CeFeCoGe2 (I-4m2) ((001) biaxial strain, ε = +2%) was studied in PBEsol, where its mean atomic volume equals 16.2 Å³ per atom. Within PBE, zinc-blende GaN (F-43m) is found to have a mean atomic volume of 11.8 Å³ per atom. Measurements on GaN (P63mc) find a volume of 11.52 Å³/atom (diffraction). Within PBEsol, ScInGa2S6 (R3) is found to have a mean atomic volume of 19.6 Å³ per atom. IrPtNi6Si8 (Pm) (-1.2% biaxial strain in the (001) plane) was studied in PBEsol, where its mean atomic volume equals 12.4 Å³ per atom. Within PBE, CaZrO3 (Cm) is found to have a mean atomic volume of 13.4 Å³ per atom. In the lab, CaZrO3 (Pm-3m) shows a volume of 12.99 Å³/atom (diffraction). Sr2ZrSnO6 (P4/mbm) was studied in r²SCAN, where its mean atomic volume equals 13.6 Å³ per atom. ZrHfGe2Si2 (C2) (under uniaxial strain of -0.75% in the [001] direction) was studied in PET-MAD-S 1.6 (machine-learned potential), where its mean atomic volume equals 17.1 Å³ per atom. Within PET-MAD-S 1.6 (machine-learned potential), Mg2AuSn (F-43m) is found to have a mean atomic volume of 20.6 Å³ per atom.